GGA-PBEsol run on TiMnLa₂O₆ (space group #123) finished: V/N = 11.6 Å³/atom
GGA-PBEsol run on Cd₄SeSTe₂ (space group #10) finished: V/N = 23.9 Å³/atom
rigid-ion Morse (force field) run on Ruddlesden-Popper Sr2ZrO4 (space group I4/mmm), +0.5% uniaxial strain along [110] finished: V/N = 15.9 Å³/atom
PET-OMat-S+D3(BJ) (machine-learned potential) run on Se (space group P3121), -1.5% biaxial strain in the (0001) plane finished: V/N = 24.8 Å³/atom [measured: unstrained Se (P3121): volume = 27.26 Å³/atom (diffraction)]
Tersoff (force field) run on SiGe (space group #25), under biaxial strain of +3% in the (001) plane finished: V/N = 22.0 Å³/atom
r²SCAN run on NiPt₂CoSi₄ (space group #6), at 1.5 GPa finished: V/N = 13.3 Å³/atom
GGA-PBEsol run on Mg₃Se₂S (space group #36) finished: V/N = 24.9 Å³/atom
PBE+D3(BJ) run on zirconium ditelluride (space group #164), under biaxial strain of +0.75% in the (0001) plane finished: V/N = 28.7 Å³/atom
PBEsol+U run on chromium(III) fluoride (space group #167), magnetic moments reversed on every other (0001) plane finished: V/N = 11.5 Å³/atom
GGA-PBE run on Ga₂InN₃ (space group #186), under biaxial strain of -1.5% in the (0001) plane finished: V/N = 12.9 Å³/atom
GFN1-xTB (tight binding) run on In₄PAs₃ (space group #35), under biaxial strain of +2.4% in the (100) plane finished: V/N = 28.3 Å³/atom
PET-OMat-S (machine-learned potential) run on alpha2-GaTi₃, under biaxial strain of +1.5% in the (0001) plane finished: V/N = 16.6 Å³/atom [measured: unstrained GaTi3 (P63/mmc): volume = 16.54 Å³/atom (diffraction)]